Crystal & Space group & Case & lab value & Theory & Remark & Result \\
\hline
rutile SnO2 & P4_2/mnm & biaxial ε∥ = -2.4%, (001) plane & unstrained SnO2 (P42/mnm): volume = 11.92 Å³/atom (diffraction) & PBEsol & - & volume 11.9 Å³/atom \\
8H-SiC & - & P63mc (form 1) before relaxation & - & GFN1-xTB (tight binding) & - & energy relative to the zinc blende structure 10.71 meV/atom \\
HfTaNb2C4 & P4/mmm & - & - & MACE-MPA-0 (machine-learned potential) & - & bulk modulus 328 GPa \\
GaBNP & P3m1 & - & - & PBEsol & - & transverse speed of sound in a polycrystal 5.192 km/s; elastic Debye temperature 752.4 K \\
CaMg2As2 & P-3m1 & at 4 gigapascals & - & GW (G0W0@PBE) & - & calculated band gap 1.90 eV \\
TaMo2 & I4/mmm & - & - & LDA & - & volume 15.7 Å³/atom \\
Li2CuGe & F-43m & - & - & PBEsol & - & volume 12.7 Å³/atom \\
Na2HgO2 & I4/mmm & - & - & LDA & - & formation energy -1.25 eV/atom \\
scheelite SrWO4 & - & - & density = 6.354 g/cm³ (scheelite), a = 5.4, c = 11.9 Å (tetragonal) & PBEsol & - & density 6.407 g/cm³; mean distance to the nearest neighbour 1.925 Å; lattice constant a 5.419 Å; lattice constant c 11.85 Å; mean distance from W to its 4 nearest neighbours 1.798 Å \\
AgSb & P3m1 & - & - & PW91 & doubtful & density of states within about 0.2 eV of the Fermi level 0.372 states/eV per atom; mean Fermi velocity 9.200 10⁵ m/s \\
YHg & Pm-3m & - & - & PET-OMAD-S (machine-learned potential) & - & bulk modulus 67 GPa \\
ordered Ga0.5In0.5As & I-42d & - & - & PBEsol & - & density 5.489 g/cm³; mean distance to the nearest neighbour 2.503 Å; lattice constant a 5.885 Å; lattice constant c 11.68 Å; mean distance from the In site to its 4 nearest neighbours 2.629 Å \\
KBrO3 & R3m & - & - & PBEsol & - & lowest optical phonon at the zone centre (negative if imaginary) 98.63 cm⁻¹ \\
B2 RhAl & Pm-3m & - & - & LDA & - & density of states within about 0.2 eV of the Fermi level 0.292 states/eV per atom; mean Fermi velocity 5.457 10⁵ m/s \\
ZnO & - & biaxial ε∥ = -2.25%, (0001) plane & unstrained ZnO (P63mc): volume = 11.90 Å³/atom (298 K, diffraction) & rigid-ion Morse (force field) & - & volume 11.4 Å³/atom \\
w-BN & - & - & formation enthalpy = -262 kJ/mol (w-BN (wurtzitic), 298 K, derived from measured w-BN to h-BN transformation enthalpy, differential scanning calorimetry) & rev-vdW-DF2 & - & formation energy -1.34 eV/atom \\
perovskite CsCdF3 & - & - & - & PBEsol & - & volume 17.8 Å³/atom \\
Nb2Mo3 & R-3m & - & - & PBEsol & - & formation energy -0.11 eV/atom \\
ordered Al0.25Sc0.25In0.5N & R3m & - & - & PBEsol & - & calculated smallest direct gap 1.644 eV \\
WGeSi & I4mm & - & - & r2SCAN & - & volume 14.2 Å³/atom \\
MoPdSi2 & P4/mmm & - & - & r2SCAN+SOC & - & elastic constant C13 125.3 GPa; elastic constant C33 310.3 GPa; elastic constant C44 5.29 GPa; Poisson's ratio (Hill average) 0.437; longitudinal speed of sound in a polycrystal 5.348 km/s; transverse speed of sound in a polycrystal 1.784 km/s \\
TaMo2CN2 & P3m1 & - & - & PBEsol & - & phonon-limited resistivity at 300 K 29.7 μΩ cm \\
NaInO2 & R-3m & uniaxial strain ε = -0.5% along [0001] & - & PBEsol & without LO-TO splitting & highest zone-center phonon frequency 475 cm-1 \\
Ti4CN3 & Pm-3m & - & - & PBEsol & - & volume 9.4 Å³/atom \\
TiWHfC & P-6m2 & - & - & PBEsol & - & density of states within about 0.2 eV of the Fermi level 0.867 states/eV per atom \\
MgAgAs-type ScAuSn & - & - & - & PBEsol & - & shear modulus (Hill average) 49.84 GPa; Young's modulus (Hill average) 128.6 GPa; elastic constant C11 151.1 GPa; elastic constant C12 77.49 GPa; elastic constant C44 61.08 GPa; Poisson's ratio (Hill average) 0.290 \\
HfZr2CN2 & P3m1 & - & - & PBEsol & - & elastic constant C33 456.3 GPa; elastic constant C44 196.0 GPa; Drude plasma energy (mean over directions) 7.109 eV; Drude plasma energy (in the basal plane) 7.214 eV; Drude plasma energy (along c) 6.893 eV; resistivity times mean free path, ρλ (mean over directions) 8.878 10⁻¹⁶ Ω m² \\
Zr2Ni & I4/mcm & - & - & LDA (VWN) & - & density of states within about 0.2 eV of the Fermi level 1.030 states/eV per atom \\
MoVC & P3m1 & same cell size and shape as TaVC & - & PBEsol & - & mean distance to the nearest neighbour 2.064 Å; mean distance from the Mo site to its 3 nearest neighbours 2.118 Å \\
alpha-GeTe & - & biaxial ε∥ = -1.2%, (0001) plane & unstrained GeTe (R3m): optical gap = 0.5 eV & B3PW91 & - & calculated band gap 1.06 eV \\
NbO & Pm-3m & at 6 gigapascals & - & LDA & - & density of states within about 0.2 eV of the Fermi level 0.355 states/eV per atom \\
LaRu2Si2 & I4/mmm & - & - & LAK & - & density of states within about 0.2 eV of the Fermi level 0.413 states/eV per atom \\